Simulation summary

r²SCAN+D3(BJ)+SOC predicts that Ta5Nb3Pt2 (space group Amm2) has a formation energy of -0.24 eV per atom.
MS0 gives Ca3Lu4O9 (space group R32) (remark: doubtful: it includes the strain energy of another functional's geometry) a formation energy of -3.41 eV per atom.
MACE-MPA-0 (machine-learned potential) predicts that LaCu2BiO2Se2 (space group P4mm) has a formation energy of -1.39 eV per atom.
DFT-PBEsol predicts that Hf3ScAg4 (space group I4mm) has a formation energy of -0.16 eV per atom.
LAK gives CaAlYZn (space group P4mm) (remark: doubtful: it includes the strain energy of another functional's geometry) a formation energy of -0.31 eV per atom.
rVV10 gives PdGeSe4 (space group P2/m) a formation energy of -0.18 eV per atom.
SG4 gives TiPdAl5 (space group P4/mmm) a formation energy of -0.44 eV per atom.
DFT-PBEsol gives BaCaPd2Al4 (space group Amm2) a formation energy of -0.60 eV per atom.
MS2 gives SrInClBr2 (space group P21/m) (remark: doubtful: it includes the strain energy of another functional's geometry) a formation energy of -1.73 eV per atom.
LAK gives L12 Pt3Ga a formation energy of -0.43 eV per atom. In experiments on it, the formation enthalpy is -165 kJ/mol, or -0.428 eV/atom (powder, direct synthesis calorimetry at 1373 K).
AM05 gives PtSnS (space group Pca21) a formation energy of -0.54 eV per atom.
DFT-PBEsol predicts that In2Ga2SbAs3 (space group Cm) has a formation energy of -0.19 eV per atom.
DFT-r2SCAN gives Ni3Al2Bi (space group P-6m2) a formation energy of -0.23 eV per atom.
DFT-PBEsol gives LaMo2Si2C (space group P4/mmm) a formation energy of -0.55 eV per atom.
r²SCAN+rVV10 gives V3S2 (space group I4/mmm) a formation energy of -0.89 eV per atom.
DFT-PBEsol gives Al4NAs2P (space group I-4) a formation energy of -0.61 eV per atom.
DFT-r2SCAN predicts that Cd6S2Se3Te (space group P3m1) has a formation energy of -0.73 eV per atom.
LDA+SOC predicts that PbCdS2 (space group P3m1) (remark: doubtful: it includes the strain energy of another functional's geometry) has a formation energy of -0.48 eV per atom.
DFT-r2SCAN predicts that MoCu3Al2 (space group P4/mmm) has a formation energy of -0.08 eV per atom.
DFT (LDA) gives LiHfNO (space group Pmmn) (remark: doubtful: it includes the strain energy of another functional's geometry) a formation energy of -2.53 eV per atom.
RPA@r²SCAN predicts that LaFClI (space group R3m) (remark: doubtful: it includes the strain energy of another functional's geometry) has a formation energy of -2.98 eV per atom.
DFT-PBEsol predicts that VAg4 (space group C2/m) has a formation energy of 0.24 eV per atom.
DFT-r2SCAN gives K4SiCN4 (space group C2/m) a formation energy of -0.40 eV per atom.
DFT (LDA) gives SnSi2O6 (space group Ima2) (remark: doubtful: it includes the strain energy of another functional's geometry) a formation energy of -2.60 eV per atom.